Relaxed structures from a DFT study of interstitial W in Sb2Se3 (Pnma)

They can include metastable forms and reference structures, such as a clean host or a free molecule. Learned potentials proposed many of the starting structures, and made any amorphous part.

A periodic cell (Sb24Se36W, charge +1, atomic moments summing to 2 μB), relaxed in r2SCAN+rVV10:
61
Lattice="0 0 -11.609 0 -11.9659 0 -12.0115 0 0" pbc="T T T"
Se -10.508 -9.006 -11.098
Sb -3.872 -8.943 -11.144
Se -10.433 -1.034 -11.05
Se -10.445 -5.025 -11.039
Sb -4.23 -5.033 -10.997
Sb -4.235 -0.933 -11.033
Se -6.651 -4.997 -10.082
Se -6.649 -0.983 -10.103
Se -7.196 -8.98 -9.925
Sb -11.685 -11.011 -9.78
Sb -11.698 -7.002 -9.741
Sb -11.635 -3.017 -9.673
Se -3.453 -2.982 -9.293
Se -3.422 -10.816 -9.248
Se -3.387 -7.127 -9.23
W -5.177 -8.967 -8.669
Se -9.538 -10.971 -8.087
Se -9.543 -6.997 -8.083
Se -9.464 -3.003 -8.104
Sb -5.666 -2.96 -7.739
Sb -6.381 -11.232 -7.518
Sb -6.374 -6.655 -7.532
Se -0.62 -4.993 -7.378
Se -0.62 -0.981 -7.371
Se -0.63 -8.966 -7.31
Se -4.517 -5.029 -6.524
Se -4.511 -0.876 -6.523
Se -4.332 -8.941 -6.32
Sb -10.268 -4.989 -6.294
Sb -10.263 -1.027 -6.309
Sb -10.278 -8.991 -6.223
Sb -1.747 -10.922 -5.431
Sb -1.742 -6.999 -5.421
Sb -1.743 -2.979 -5.436
Se -7.456 -7.049 -5.068
Se -7.441 -3.016 -5.122
Se -7.502 -10.966 -5.034
Se -11.358 -10.971 -4.353
Se -11.343 -6.975 -4.356
Se -11.366 -2.99 -4.433
Sb -6.176 -1.079 -3.78
Sb -6.117 -9.004 -3.691
Sb -6.192 -4.965 -3.73
Se -2.457 -8.963 -3.582
Se -2.468 -4.948 -3.612
Se -2.47 -1 -3.616
Se -8.426 -8.993 -2.301
Se -8.459 -4.981 -2.302
Se -8.435 -1.006 -2.313
Sb -0.269 -8.935 -2.044
Sb -0.306 -4.903 -2.018
Sb -0.299 -1.013 -2.043
Se -5.309 -6.999 -1.451
Se -5.278 -3.002 -1.499
Se -5.272 -10.948 -1.446
Se -1.467 -10.977 -0.716
Se -1.484 -6.88 -0.715
Se -1.534 -2.944 -0.646
Sb -7.693 -11.012 -0.505
Sb -7.722 -7.025 -0.481
Sb -7.704 -3.025 -0.515

A periodic cell (Sb24Se36W, charge +3, atomic moments summing to 2.4 μB), relaxed in r2SCAN+rVV10:
61
Lattice="0 0 -11.609 0 -11.9659 0 -12.0115 0 0" pbc="T T T"
Sb -4.325 -5.022 -11.269
Sb -4.355 -9.061 -11.129
Sb -4.378 -0.982 -11.142
Se -10.341 -9.22 -10.919
Se -10.447 -5.005 -10.922
Se -10.347 -0.806 -10.92
Se -6.757 -5.035 -10.256
W -8.464 -11.008 -10.227
Se -6.822 -9.032 -10.03
Se -6.832 -1.014 -10.021
Sb -11.849 -10.983 -9.58
Sb -11.554 -6.99 -9.492
Sb -11.556 -3.008 -9.484
Se -3.478 -11.006 -9.358
Se -3.581 -7.05 -9.44
Se -3.593 -2.997 -9.448
Se -9.619 -10.977 -7.978
Se -9.393 -7.004 -7.997
Se -9.394 -2.964 -7.996
Sb -5.632 -10.968 -7.716
Sb -5.681 -6.958 -7.736
Sb -5.683 -3.033 -7.729
Se -0.536 -4.985 -7.451
Se -0.608 -8.929 -7.244
Se -0.61 -1.025 -7.236
Se -4.401 -4.989 -6.475
Se -4.434 -8.915 -6.425
Se -4.438 -1.047 -6.436
Sb -10.197 -4.979 -6.277
Sb -10.279 -8.84 -6.079
Sb -10.276 -1.11 -6.087
Sb -1.698 -10.932 -5.408
Se -7.467 -11.045 -5.302
Sb -1.743 -6.92 -5.296
Sb -1.749 -2.979 -5.289
Se -7.508 -6.984 -5.214
Se -7.511 -3.116 -5.214
Se -11.372 -10.959 -4.288
Se -11.328 -6.924 -4.324
Se -11.339 -3.029 -4.316
Sb -6.27 -9.007 -3.987
Sb -6.266 -1.085 -3.988
Sb -6.301 -5.042 -3.796
Se -2.474 -8.924 -3.567
Se -2.492 -0.997 -3.567
Se -2.461 -4.967 -3.47
Se -8.616 -8.955 -2.544
Se -8.616 -1.108 -2.543
Se -8.56 -5.035 -2.318
Sb -0.337 -8.929 -1.995
Sb -0.347 -0.946 -2.006
Sb -0.317 -4.934 -1.788
Se -5.333 -11.013 -1.74
Se -5.42 -7.071 -1.532
Se -5.416 -2.991 -1.522
Sb -7.818 -11.017 -1.213
Se -1.537 -10.911 -0.647
Sb -7.796 -6.986 -0.502
Se -1.481 -6.97 -0.533
Sb -7.806 -3.106 -0.505
Se -1.481 -2.892 -0.537

A periodic cell (Sb24Se36W, charge +5, atomic moments summing to 0.9 μB), relaxed in r2SCAN+rVV10 with forces of up to 0.12 eV/Å left:
61
Lattice="0 0 -11.609 0 -11.9659 0 -12.0115 0 0" pbc="T T T"
Sb -4.343 -4.999 -11.231
Sb -4.351 -9.052 -11.074
Sb -4.372 -0.965 -11.078
Se -10.272 -9.243 -10.897
Se -10.486 -4.99 -10.87
Se -10.283 -0.745 -10.911
Se -6.769 -5.021 -10.212
Sb -0.06 -10.965 -10.075
Se -6.88 -9.051 -10.071
W -8.522 -10.981 -9.981
Se -6.884 -0.959 -10.039
Se -3.593 -7.045 -9.406
Sb -11.591 -6.943 -9.403
Sb -11.562 -3.001 -9.419
Se -3.597 -2.975 -9.413
Se -3.47 -10.988 -9.315
Se -9.376 -7.011 -7.98
Se -9.366 -2.938 -7.982
Se -9.359 -10.975 -7.836
Sb -5.688 -6.948 -7.693
Sb -5.688 -3.007 -7.679
Sb -5.592 -10.956 -7.566
Se -0.484 -4.97 -7.499
Se -0.528 -8.938 -7.227
Se -0.535 -0.992 -7.217
Se -4.423 -4.982 -6.452
Se -4.407 -8.876 -6.358
Se -4.397 -1.049 -6.373
Sb -10.093 -4.966 -6.334
Sb -10.272 -8.771 -5.956
Sb -10.271 -1.147 -5.957
Sb -1.65 -10.929 -5.468
Sb -1.74 -6.939 -5.308
Sb -1.735 -2.947 -5.313
Se -7.405 -11.027 -5.236
Se -7.503 -6.964 -5.173
Se -7.501 -3.091 -5.182
Se -11.344 -10.95 -4.268
Se -11.313 -6.88 -4.3
Se -11.324 -3.036 -4.285
Sb -6.254 -8.974 -3.894
Sb -6.244 -1.079 -3.897
Sb -6.297 -5.029 -3.765
Se -2.449 -8.929 -3.581
Se -2.458 -0.984 -3.586
Se -2.414 -4.964 -3.5
Se -8.621 -8.942 -2.5
Se -8.611 -1.096 -2.495
Se -8.573 -5.01 -2.309
Sb -0.296 -8.847 -2.083
Sb -0.295 -1.031 -2.094
Se -5.366 -11 -1.7
Sb -0.318 -4.933 -1.73
Se -5.429 -7.054 -1.495
Se -5.424 -2.967 -1.466
Sb -7.842 -11.005 -1.131
Se -1.537 -10.906 -0.741
Se -1.485 -6.985 -0.54
Sb -7.818 -6.946 -0.506
Sb -7.821 -3.116 -0.482
Se -1.486 -2.869 -0.545

A periodic cell (Sb24Se36W, charge +6), relaxed in r2SCAN+rVV10 with forces of up to 0.14 eV/Å left:
61
Lattice="0 0 -11.609 0 -11.9659 0 -12.0115 0 0" pbc="T T T"
Sb -4.304 -0.972 -11.292
Sb -4.217 -8.979 -11.092
Sb -4.182 -4.943 -11.068
Se -10.51 -8.928 -10.985
Se -10.493 -5.081 -10.953
Se -10.556 -1.022 -10.998
Se -6.652 -8.887 -10.078
Se -6.617 -5.064 -10.061
Se -6.617 -0.982 -10.075
Sb -11.782 -10.928 -9.702
Sb -11.784 -3.052 -9.694
Sb -11.77 -6.994 -9.591
Se -3.463 -10.947 -9.368
Se -3.449 -2.985 -9.364
Se -3.469 -6.977 -9.279
Se -9.413 -10.901 -8.309
Se -9.411 -3.067 -8.314
Se -9.461 -7.017 -8.119
Sb -5.648 -10.87 -7.91
Sb -5.643 -3.043 -7.897
Sb -5.551 -6.954 -7.556
Se -0.651 -0.977 -7.511
Se -0.578 -9.006 -7.303
Se -0.546 -4.922 -7.305
Sb -10.183 -1.008 -6.958
Se -4.439 -0.973 -6.504
Se -4.495 -9.068 -6.3
Sb -10.202 -8.922 -6.32
Sb -10.167 -5.1 -6.313
Se -4.493 -4.869 -6.324
Sb -1.784 -10.871 -5.38
Sb -1.652 -6.879 -5.418
Sb -1.626 -2.855 -5.323
Se -7.755 -11.257 -5.12
Se -7.494 -6.974 -5.108
Se -7.744 -2.744 -5.098
Se -11.225 -6.979 -4.436
Se -11.125 -11.041 -4.312
Se -11.1 -2.898 -4.303
Sb -5.976 -1.005 -4.257
W -9.566 -0.926 -4.195
Se -2.362 -8.957 -3.606
Sb -6.408 -8.888 -3.576
Sb -6.471 -4.99 -3.648
Se -2.316 -4.888 -3.61
Se -2.346 -0.924 -3.569
Se -8.642 -9.005 -2.175
Se -8.653 -4.917 -2.167
Se -8.644 -1.004 -2.076
Sb -0.244 -8.932 -1.877
Sb -0.23 -4.985 -1.871
Se -5.477 -6.971 -1.739
Sb -0.271 -0.971 -1.689
Se -5.406 -10.93 -1.423
Se -5.383 -3.012 -1.404
Se -1.547 -6.947 -0.674
Se -1.563 -10.867 -0.598
Sb -7.884 -6.954 -0.558
Se -1.557 -3.015 -0.605
Sb -7.685 -10.775 -0.159
Sb -7.646 -3.147 -0.129

A periodic cell (Sb24Se36W, charge +5, atomic moments summing to 0.8 μB), relaxed in r2SCAN+rVV10 with forces of up to 0.14 eV/Å left:
61
Lattice="0 0 -11.609 0 -11.9659 0 -12.0115 0 0" pbc="T T T"
Se -10.489 -9.168 -11.062
Sb -4.142 -8.856 -11.083
Sb -4.201 -4.965 -11.112
Se -10.503 -5.067 -11.039
Se -10.563 -1.124 -10.977
Sb -4.127 -0.955 -10.329
Se -6.534 -8.986 -10.079
Se -6.562 -4.878 -10.068
Sb -11.729 -7.113 -9.921
Se -6.61 -0.957 -9.811
Sb -11.675 -11.092 -9.593
Sb -11.669 -3.125 -9.558
Se -3.396 -6.896 -9.316
Se -3.327 -10.845 -9.029
Se -3.351 -3.043 -9.018
Se -9.499 -11.052 -8.059
Se -9.535 -7.073 -8.141
Se -9.5 -3.101 -8.05
Sb -5.657 -6.922 -7.794
Sb -5.702 -10.883 -7.612
Sb -5.7 -2.974 -7.609
Se -0.647 -5.139 -7.265
Se -0.607 -1.074 -7.314
Se -0.648 -8.976 -7.211
Sb -10.166 -9.064 -6.382
Se -4.434 -8.832 -6.382
Sb -10.2 -5.122 -6.352
Se -4.459 -5.001 -6.351
Se -4.533 -0.93 -6.279
Sb -10.277 -1.121 -6.196
Sb -1.698 -3.259 -5.578
Sb -1.656 -10.893 -5.527
Sb -1.832 -7.08 -5.293
Se -7.567 -10.889 -5.188
Se -7.576 -3.08 -5.173
Se -7.551 -6.987 -5.094
Se -11.357 -11.05 -4.297
Se -11.4 -3.082 -4.332
Se -11.435 -7.034 -4.093
Sb -6.272 -8.949 -3.881
Sb -6.421 -1.01 -3.925
Sb -6.282 -5.002 -3.848
Se -2.554 -9.074 -3.582
Se -2.542 -5.012 -3.559
Se -2.498 -1.068 -3.641
Sb -0.268 -5.173 -2.264
Se -8.55 -0.945 -2.218
Se -8.338 -8.996 -2.126
Sb -0.353 -9.05 -2.134
Se -8.384 -4.91 -2.13
Sb -0.211 -1.021 -2.136
Se -5.189 -2.848 -1.589
Se -5.089 -11.073 -1.476
W -3.39 -1.031 -1.353
Se -5.199 -6.937 -1.331
Se -1.652 -11.164 -0.701
Se -1.457 -7.048 -0.714
Se -1.815 -2.744 -0.601
Sb -7.604 -10.99 -0.426
Sb -7.654 -2.89 -0.449
Sb -7.632 -6.946 -0.307

A periodic cell (Sb24Se36W, charge +2, atomic moments summing to 1.7 μB), relaxed in r2SCAN+rVV10 with forces of up to 0.11 eV/Å left:
61
Lattice="0 0 -11.609 0 -11.9659 0 -12.0115 0 0" pbc="T T T"
Sb -4.196 -9.001 -11.249
Sb -4.23 -4.992 -11.242
Sb -4.246 -1.031 -11.222
Se -10.514 -1.067 -10.969
Se -10.589 -5 -10.893
Se -10.279 -9.005 -10.551
Se -6.575 -9.005 -10.177
Se -6.615 -4.989 -10.169
Se -6.61 -1.063 -10.123
Sb -11.852 -3.001 -9.755
Sb -11.725 -11.09 -9.533
Se -3.436 -11.002 -9.409
Sb -11.771 -6.951 -9.384
Se -3.457 -7.013 -9.415
Se -3.452 -3.015 -9.376
Se -9.592 -11.04 -7.985
Sb -5.679 -11.049 -7.986
Sb -5.698 -6.919 -7.963
Se -9.622 -3 -8.004
Se -9.593 -6.964 -7.892
Sb -5.617 -2.988 -7.844
Se -0.728 -9.021 -7.289
Se -0.699 -5.001 -7.248
Se -0.729 -0.951 -7.185
Se -4.557 -8.962 -6.587
Se -4.495 -5.018 -6.472
Se -4.501 -0.969 -6.464
Sb -10.313 -1.099 -6.253
Sb -10.32 -4.901 -6.187
Sb -10.404 -8.978 -6.113
Sb -1.972 -6.908 -5.526
Sb -1.949 -11.035 -5.389
Se -7.592 -11.037 -5.288
Sb -1.898 -2.96 -5.284
Se -7.568 -7.065 -5.238
Se -7.546 -3.07 -5.221
Sb -6.165 -9.061 -4.275
Se -11.499 -3.003 -4.277
Se -11.696 -7.195 -4.213
Se -11.668 -10.813 -4.044
Sb -6.354 -5.055 -3.866
Sb -6.408 -1.048 -3.88
Se -2.835 -8.868 -3.713
Se -2.608 -4.998 -3.556
Se -2.608 -1.02 -3.493
W -0.781 -9.174 -2.421
Se -8.364 -9.061 -2.264
Se -8.533 -5.043 -2.302
Se -8.583 -1.024 -2.3
Sb -0.436 -5.01 -1.981
Sb -0.337 -1.055 -2.018
Se -5.217 -6.98 -1.56
Se -5.369 -3.018 -1.57
Se -5.331 -11.029 -1.521
Sb -10.662 -7.938 -1.314
Se -1.397 -10.846 -0.797
Se -1.416 -7.212 -0.735
Sb -7.776 -3.049 -0.572
Se -1.592 -2.989 -0.603
Sb -7.7 -11.042 -0.475
Sb -7.577 -7.005 -0.497

A periodic cell (Sb24Se36W, charge +2), relaxed in r2SCAN+rVV10 with forces of up to 0.13 eV/Å left:
61
Lattice="0 0 -11.609 0 -11.9659 0 -12.0115 0 0" pbc="T T T"
Sb -4.185 -9.01 -11.25
Sb -4.254 -4.979 -11.235
Sb -4.252 -1.02 -11.235
Se -10.565 -1.055 -10.967
Se -10.651 -4.99 -10.927
Se -10.297 -9.036 -10.583
Se -6.563 -8.998 -10.183
Se -6.63 -4.99 -10.158
Se -6.605 -1.072 -10.118
Sb -11.927 -3.001 -9.799
Sb -11.789 -11.064 -9.537
Se -3.427 -11.005 -9.419
Se -3.436 -7.003 -9.43
Se -3.442 -3.016 -9.37
Sb -11.764 -7 -9.339
Se -9.625 -11.042 -8.009
Sb -5.672 -11.034 -7.983
Sb -5.661 -6.937 -7.953
Se -9.647 -3.003 -8.034
Se -9.575 -6.969 -7.925
Sb -5.588 -2.97 -7.837
Se -0.723 -9.016 -7.268
Se -0.697 -5.027 -7.268
Se -0.75 -0.937 -7.169
Se -4.549 -8.982 -6.581
Se -4.483 -5.024 -6.453
Se -4.487 -0.943 -6.447
Sb -10.303 -1.123 -6.269
Sb -10.285 -4.87 -6.211
Sb -10.379 -9.007 -6.134
Sb -1.942 -6.799 -5.529
Se -7.623 -11.059 -5.314
Sb -1.829 -11.108 -5.301
Se -7.581 -7.061 -5.253
Sb -1.881 -2.948 -5.28
Se -7.552 -3.078 -5.224
Se -11.45 -3.026 -4.359
Sb -6.233 -9.081 -4.271
Se -11.728 -7.247 -4.181
Se -11.573 -10.782 -3.956
Sb -6.353 -5.064 -3.867
Sb -6.424 -1.054 -3.885
Se -2.98 -8.792 -3.63
Se -2.566 -4.958 -3.536
Se -2.532 -1.064 -3.459
W -0.928 -9.125 -2.548
Se -8.345 -9.07 -2.281
Se -8.54 -5.045 -2.307
Se -8.586 -1.016 -2.292
Sb -0.372 -4.946 -1.932
Sb -0.251 -1.09 -1.906
Se -5.232 -6.967 -1.555
Se -5.393 -3.013 -1.578
Se -5.308 -11.039 -1.522
Sb -10.752 -7.983 -1.326
Se -1.3 -10.794 -0.84
Se -1.35 -7.28 -0.789
Sb -7.793 -3.055 -0.563
Se -1.634 -2.983 -0.57
Sb -7.682 -11.028 -0.478
Sb -7.605 -7.018 -0.513

A periodic cell (Sb24Se36W, charge +2, atomic moments summing to 3.1 μB), relaxed in r2SCAN+rVV10:
61
Lattice="0 0 -11.609 0 -11.9659 0 -12.0115 0 0" pbc="T T T"
Sb -4.162 -9.024 -11.268
Sb -4.244 -1.023 -11.255
Sb -4.198 -4.992 -11.24
Se -10.509 -1.081 -10.963
Se -10.57 -5.031 -10.891
Se -10.226 -9.025 -10.45
Se -6.558 -9.007 -10.183
Se -6.603 -5.008 -10.185
Se -6.607 -1.075 -10.131
Sb -11.84 -3.025 -9.762
Sb -11.776 -11.105 -9.606
Se -3.462 -11.004 -9.408
Se -3.454 -7.02 -9.413
Se -3.469 -3.03 -9.388
Sb -11.8 -6.926 -9.309
Se -9.629 -11.06 -7.982
Sb -5.702 -11.059 -7.98
Sb -5.693 -6.931 -7.964
Se -9.629 -3.017 -7.997
Se -9.582 -6.953 -7.899
Sb -5.627 -3.001 -7.837
Se -0.756 -8.993 -7.3
Se -0.718 -5.02 -7.25
Se -0.735 -1.001 -7.22
Se -4.555 -8.983 -6.592
Se -4.511 -5.023 -6.471
Se -4.518 -0.99 -6.472
Sb -10.336 -1.089 -6.251
Sb -10.333 -4.912 -6.202
Sb -10.421 -9.022 -6.141
Sb -2.004 -6.943 -5.467
Sb -1.965 -11.034 -5.429
Se -7.591 -11.04 -5.287
Sb -1.898 -2.949 -5.271
Se -7.596 -7.063 -5.241
Se -7.561 -3.071 -5.222
Sb -6.167 -9.055 -4.285
Se -11.499 -2.996 -4.282
Se -11.707 -7.18 -4.211
Se -11.686 -10.77 -4.105
Sb -6.371 -5.065 -3.889
Sb -6.411 -1.055 -3.883
Se -2.834 -9.016 -3.726
Se -2.643 -4.994 -3.534
Se -2.613 -0.984 -3.503
W -0.671 -8.967 -2.478
Se -8.364 -9.12 -2.273
Se -8.53 -5.054 -2.29
Se -8.575 -1.028 -2.287
Sb -0.455 -4.971 -2.007
Sb -0.362 -0.923 -1.992
Se -5.207 -7.005 -1.585
Se -5.367 -3.025 -1.567
Se -5.338 -11.023 -1.522
Sb -10.519 -7.967 -1.178
Se -1.37 -10.751 -0.78
Se -1.431 -7.157 -0.754
Sb -7.772 -3.049 -0.568
Se -1.576 -2.957 -0.615
Sb -7.519 -6.987 -0.453
Sb -7.705 -11.065 -0.442

A periodic cell (Sb24Se36W, charge +1, atomic moments summing to 0.9 μB), relaxed in r2SCAN+rVV10 with forces of up to 0.14 eV/Å left:
61
Lattice="0 0 -11.609 0 -11.9659 0 -12.0115 0 0" pbc="T T T"
Se -10.617 -8.942 -11.079
Se -10.589 -1.063 -11.086
Sb -4.236 -0.926 -11.115
Sb -4.215 -8.999 -11.004
Se -10.567 -5.004 -10.971
Sb -4.324 -4.933 -10.563
Se -6.616 -8.911 -10.006
Se -6.613 -0.949 -10.034
Se -6.796 -4.952 -9.942
Sb -11.719 -10.982 -9.774
Sb -11.814 -7.001 -9.633
Sb -11.717 -2.992 -9.611
Se -3.442 -10.889 -9.219
Se -3.475 -2.93 -9.175
Se -3.461 -6.927 -9.147
Se -9.539 -10.953 -8.188
Se -9.629 -6.993 -8.122
Se -9.529 -2.958 -8.073
Sb -5.736 -10.919 -7.861
Sb -5.843 -6.955 -7.603
Sb -5.788 -2.945 -7.469
Se -0.714 -9.003 -7.358
Se -0.668 -4.953 -7.324
Se -0.664 -0.923 -7.314
Se -4.556 -8.918 -6.404
Se -4.457 -4.948 -6.369
Se -4.491 -0.894 -6.42
Sb -10.217 -8.927 -6.309
Sb -10.243 -0.958 -6.349
Sb -10.32 -4.989 -6.225
Sb -1.779 -7.093 -5.615
Sb -1.761 -2.864 -5.515
Sb -1.806 -10.936 -5.384
Se -7.791 -7.318 -5.448
Se -7.651 -11.086 -5.196
Se -7.336 -3.099 -5.007
Se -11.426 -7.004 -4.442
Se -11.394 -2.938 -4.399
Se -11.494 -10.932 -4.17
Sb -6.493 -9.02 -4.003
Sb -6.342 -0.986 -3.845
Se -2.672 -8.916 -3.672
Se -2.317 -4.966 -3.684
Sb -5.818 -5.281 -3.601
Se -2.648 -0.98 -3.645
Se -8.52 -8.916 -2.191
Se -8.253 -4.955 -2.243
Se -8.461 -0.987 -2.176
Sb -0.557 -8.885 -2.117
Sb -0.133 -4.915 -2.057
Sb -0.497 -0.918 -2.146
W -3.831 -4.884 -1.626
Se -5.227 -7.029 -1.531
Se -5.256 -2.814 -1.39
Se -5.302 -10.9 -1.334
Se -1.786 -6.618 -0.804
Se -1.785 -3.186 -0.849
Se -1.63 -10.9 -0.709
Sb -7.772 -6.919 -0.448
Sb -7.754 -3.021 -0.414
Sb -7.719 -10.952 -0.347

A periodic cell (Sb24Se36W, charge +1, atomic moments summing to 0.8 μB), relaxed in r2SCAN+rVV10 with forces of up to 0.13 eV/Å left:
61
Lattice="0 0 -11.609 0 -11.9659 0 -12.0115 0 0" pbc="T T T"
Sb -3.869 -9.02 -11.528
W -6.061 -10.701 -11.219
Sb -4.244 -5.121 -11.179
Sb -4.004 -1.273 -11.226
Se -10.565 -8.957 -10.967
Se -10.413 -5.009 -10.998
Se -10.443 -1.07 -10.911
Se -6.512 -1.019 -10.296
Se -6.667 -5.031 -10.195
Se -7.093 -8.966 -9.935
Sb -11.702 -11.002 -9.628
Se -3.865 -10.992 -9.565
Sb -11.686 -6.926 -9.612
Sb -11.648 -3.063 -9.611
Se -3.542 -7.171 -9.484
Se -3.407 -3.162 -9.342
Se -9.524 -10.961 -8.039
Se -9.529 -6.95 -8.042
Se -9.483 -3.017 -8.034
Sb -5.728 -7.144 -7.942
Sb -5.604 -3.03 -7.72
Sb -5.839 -11.032 -7.473
Se -0.652 -8.94 -7.292
Se -0.636 -0.987 -7.303
Se -0.649 -4.971 -7.211
Se -4.437 -5.029 -6.502
Se -4.492 -9.025 -6.443
Se -4.39 -1.004 -6.423
Sb -10.283 -8.969 -6.269
Sb -10.271 -1.006 -6.259
Sb -10.248 -4.961 -6.209
Sb -1.722 -2.979 -5.355
Sb -1.717 -10.934 -5.335
Sb -1.73 -6.917 -5.325
Se -7.539 -7.034 -5.244
Se -7.472 -3.08 -5.235
Se -7.505 -11.072 -5.147
Se -11.344 -10.95 -4.313
Se -11.375 -6.966 -4.258
Se -11.345 -2.966 -4.313
Sb -6.254 -5.064 -4.015
Sb -6.353 -9.002 -3.831
Sb -6.239 -1.062 -3.74
Se -2.476 -8.95 -3.537
Se -2.466 -4.932 -3.522
Se -2.43 -0.973 -3.524
Se -8.65 -8.919 -2.444
Se -8.545 -1.065 -2.398
Se -8.47 -5.017 -2.34
Sb -0.298 -8.926 -1.984
Sb -0.246 -4.929 -2.011
Sb -0.249 -0.971 -1.982
Se -5.126 -10.98 -1.853
Se -5.308 -3.049 -1.555
Se -5.352 -7.087 -1.524
Sb -8.608 -10.941 -0.696
Se -1.45 -6.872 -0.657
Se -1.447 -10.97 -0.593
Sb -7.73 -3.038 -0.552
Se -1.451 -2.937 -0.604
Sb -7.776 -6.946 -0.534

A periodic cell (Sb24Se36W), relaxed in r2SCAN+rVV10 with forces of up to 0.20 eV/Å left:
61
Lattice="0 0 -11.609 0 -11.9659 0 -12.0115 0 0" pbc="T T T"
Sb -3.807 -9.113 -11.319
Sb -3.741 -0.809 -11.254
Sb -4.258 -4.963 -11.175
W -5.935 -10.995 -11.14
Se -10.452 -5.007 -10.979
Se -10.56 -8.952 -10.93
Se -10.554 -1.075 -10.92
Se -6.667 -5.001 -10.16
Se -6.902 -9.085 -9.985
Se -6.889 -0.916 -9.938
Sb -11.735 -10.993 -9.573
Sb -11.718 -6.942 -9.598
Sb -11.733 -3.07 -9.616
Se -3.558 -7.083 -9.438
Se -3.554 -2.904 -9.407
Se -3.524 -10.943 -9.29
Se -9.532 -10.969 -8.05
Se -9.518 -6.971 -8.058
Se -9.536 -3.024 -8.061
Sb -5.681 -7.007 -7.778
Sb -5.708 -2.917 -7.815
Sb -5.81 -10.938 -7.469
Se -0.629 -8.963 -7.298
Se -0.634 -0.991 -7.299
Se -0.652 -4.971 -7.222
Se -4.457 -4.985 -6.511
Se -4.459 -8.934 -6.366
Se -4.47 -0.987 -6.394
Sb -10.266 -8.966 -6.25
Sb -10.26 -1.029 -6.266
Sb -10.242 -4.998 -6.231
Sb -1.711 -10.927 -5.317
Sb -1.734 -6.921 -5.316
Sb -1.717 -2.993 -5.345
Se -7.536 -6.972 -5.169
Se -7.541 -3.059 -5.165
Se -7.507 -11.019 -5.142
Se -11.335 -10.964 -4.308
Se -11.342 -6.99 -4.31
Se -11.339 -2.971 -4.315
Sb -6.289 -5.014 -3.918
Sb -6.325 -9.01 -3.718
Sb -6.297 -1.032 -3.726
Se -2.443 -8.938 -3.517
Se -2.433 -4.958 -3.517
Se -2.441 -0.984 -3.537
Se -8.605 -8.965 -2.331
Se -8.587 -1.048 -2.341
Se -8.444 -4.998 -2.213
Sb -0.256 -8.886 -1.96
Sb -0.208 -4.958 -1.956
Sb -0.262 -1.012 -1.987
Se -5.144 -10.986 -1.894
Se -5.304 -7.092 -1.468
Se -5.296 -2.906 -1.447
Se -1.485 -2.995 -0.65
Sb -8.494 -11.008 -0.583
Se -1.445 -10.926 -0.617
Se -1.469 -6.892 -0.635
Sb -7.691 -7.016 -0.448
Sb -7.691 -3.013 -0.446

A periodic cell (Sb24Se36W, charge -1, atomic moments summing to 0.8 μB), relaxed in r2SCAN+rVV10 with forces of up to 0.19 eV/Å left:
61
Lattice="0 0 -11.609 0 -11.9659 0 -12.0115 0 0" pbc="T T T"
Sb -3.634 -9.025 -11.284
W -5.552 -10.987 -11.207
Sb -4.27 -4.952 -11.191
Sb -3.471 -0.83 -11.119
Se -10.601 -8.935 -10.966
Se -10.491 -5.018 -11.001
Se -10.58 -1.097 -10.936
Se -6.639 -4.978 -10.102
Se -6.868 -9.17 -9.91
Se -6.812 -0.844 -9.864
Sb -11.793 -6.953 -9.658
Sb -11.799 -3.079 -9.672
Sb -11.786 -11.007 -9.638
Se -3.558 -7.06 -9.395
Se -3.466 -10.908 -9.253
Se -3.518 -2.923 -9.338
Se -9.604 -10.972 -8.088
Se -9.582 -6.982 -8.108
Se -9.579 -3.032 -8.114
Sb -5.709 -7.016 -7.784
Sb -5.709 -2.901 -7.797
Sb -5.903 -10.952 -7.627
Se -0.689 -8.978 -7.32
Se -0.699 -4.976 -7.27
Se -0.681 -0.988 -7.333
Se -4.495 -4.983 -6.498
Se -4.541 -8.941 -6.364
Se -4.545 -0.963 -6.365
Sb -10.312 -8.97 -6.302
Sb -10.284 -4.996 -6.292
Sb -10.302 -1.04 -6.316
Sb -1.774 -6.929 -5.359
Sb -1.768 -2.997 -5.391
Sb -1.752 -10.933 -5.318
Se -7.584 -11.008 -5.152
Se -7.613 -6.983 -5.116
Se -7.6 -3.079 -5.123
Se -11.371 -6.985 -4.37
Se -11.367 -2.979 -4.389
Se -11.364 -10.973 -4.325
Sb -6.387 -8.997 -3.783
Sb -6.363 -5.006 -3.795
Sb -6.378 -1.03 -3.744
Se -2.449 -8.931 -3.533
Se -2.449 -4.955 -3.547
Se -2.444 -1.008 -3.543
Se -8.547 -9.013 -2.177
Se -8.564 -1 -2.203
Se -8.463 -5.016 -2.111
Sb -0.212 -8.849 -2.021
Sb -0.201 -4.941 -2.015
Sb -0.224 -1.026 -2.038
Se -5.042 -10.996 -1.939
Se -5.298 -2.942 -1.46
Se -5.276 -7.072 -1.409
Se -1.37 -10.923 -0.702
Se -1.479 -6.856 -0.707
Se -1.482 -3.015 -0.689
Sb -7.65 -2.97 -0.369
Sb -8.222 -11.007 -0.319
Sb -7.647 -7.082 -0.334
